Computed values

Q: What does PET-OMAD-S (machine-learned potential) give for ZrCaO$_3$ [R3c]?
A: The lowest optical phonon at the zone centre (negative if imaginary) is 173.4 cm⁻¹, the mean lattice thermal conductivity at 300 K is 7.917 W/(m K), the lattice thermal conductivity across the c axis at 300 K is 8.007 W/(m K), the lattice thermal conductivity along the c axis at 300 K is 7.736 W/(m K) and the mean lattice thermal conductivity at 300 K with a single isotope of each element is 7.979 W/(m K).
Experiment gives ZrCaO3 (Pnma) a thermal conductivity of 4.6 W/(m K) (commercial dielectric ceramic grade).

Q: What does r2SCAN+D4 give for AgLiO$_2$ [C2/c]?
A: The mean electron effective mass is 1.05 m_e.

Q: What does r2SCAN give for AgRu$_2$Ta [I$\bar{4}$m2]?
A: The volume is 15.2 Å³/atom.

Task: estimate the HSE06 result for Cd$_2$Mg$_2$KSb$_3$ [R$\bar{3}$m].
Answer: formation energy -0.44 eV/atom

Task: estimate the mTASK result for WP$_2$ [Cmc2$_1$].
Answer: density of states within about 0.2 eV of the Fermi level 0.152 states/eV per atom

Q: What does PBEsol give for BiRbSeTe [R3m] (remark: without LO-TO splitting)?
A: The highest zone-center phonon frequency is 143 cm-1.

Task: estimate the PET-OMAD-S (machine-learned potential) result for AuCa$_2$As [Fm$\bar{3}$m] (remark: without LO-TO splitting).
Answer: highest zone-center phonon frequency 193 cm-1

Q: What does rVV10 give for V3Se2 [I4/mmm] (on the lattice of V3S2)?
A: The density of states within about 0.2 eV of the Fermi level is 0.662 states/eV per atom.

Q: What does PBEsol give for InTaTiC [P6$_3$mc]?
A: The volume is 14.9 Å³/atom.

Q: What does SCAN give for TaSi$_3$CGe$_3$ [Pmm2]?
A: The density of states within about 0.2 eV of the Fermi level is 0.356 states/eV per atom.

Task: estimate the EAM (force field) result for Pd [Fm-3m] (+1.2% uniaxial strain along [110]).
Answer: energy relative to the unstrained cell 0.653 meV/atom and uniaxial stress, positive in tension 1.148 GPa

Task: estimate the r2SCAN+rVV10 result for CdAs$_2$ [I4$_1$22].
Answer: volume 24.9 Å³/atom

Q: What does AM05 give for InLa$_2$Ge [Amm2]?
A: The density of states within about 0.2 eV of the Fermi level is 1.023 states/eV per atom and the mean Fermi velocity is 2.259 10⁵ m/s.

Q: What does PET-OMAD-S+D3(BJ) (machine-learned potential) give for scrutinyite (PbO$_2$) (+1% [100] uniaxial strain) (remark: without LO-TO splitting)?
A: The highest zone-center phonon frequency is 598 cm-1.
Experimentally, unstrained PbO2 (P42/mnm) has a highest zone-centre phonon of 653 cm⁻¹ (Raman).

Task: estimate the vdW-DF3-opt2 result for In$_2$Ga$_4$N$_2$SbAs$_3$ [P1] (remark: doubtful: it includes the strain energy of another functional's geometry).
Answer: formation energy -0.16 eV/atom

Q: What does r2SCAN give for In4AlGaP2As4 [Cm]?
A: The formation energy is -0.42 eV/atom.

Task: estimate the SevenNet-l3i5 (machine-learned potential) result for Au3Ag3Sn2 [P-6m2].
Answer: bulk modulus 85 GPa

Q: What does r2SCAN give for Cu$_2$GeS$_3$ [P31m]?
A: The density is 4.429 g/cm³, the mean distance to the nearest neighbour is 2.232 Å, the lattice constant a is 6.455 Å, the lattice constant c is 6.150 Å and the shortest distance from Cu to another atom is 2.230 Å.
Experimentally, Cu2GeS3 (cubic, F-43m) has a density of 4.36 g/cm³ (X-ray density, X-ray diffraction).

Task: estimate the HSE06 result for Pd2Cd5Au [Cmmm].
Answer: density of states within about 0.2 eV of the Fermi level 0.280 states/eV per atom

Task: estimate the PET-OMAD-S (machine-learned potential) result for BaMg2O3 [Immm].
Answer: volume 13.2 Å³/atom

Task: estimate the WC result for SrSi$_2$ [P6$_3$mc] (using the BaSi$_2$ cell parameters).
Answer: calculated band gap 0.00 eV
As measured, unstrained SrSi2 (P4332) has a band gap of 0.04 eV (polycrystal, electrical transport).

Q: What does r2SCAN give for PbSr$_2$O$_4$ [P2$_1$/m]?
A: The lowest optical phonon at the zone centre (negative if imaginary) is -101.1 cm⁻¹, the mean electronic relative permittivity is 3.543 and the long-wavelength refractive index (mean over directions) is 1.882.

Q: What does PET-OMat-S (machine-learned potential) give for ScAgSeTe [R-3m]?
A: The shear modulus (Hill average) is 14.06 GPa, the Young's modulus (Hill average) is 38.89 GPa, the elastic constant C11 is 66.72 GPa, the elastic constant C12 is 52.37 GPa, the elastic constant C13 is 43.47 GPa and the elastic constant C33 is 86.21 GPa.

Q: What does PBEsol give for VCsCl$_6$ [F$\bar{4}$3m]?
A: The formation energy is -1.32 eV/atom.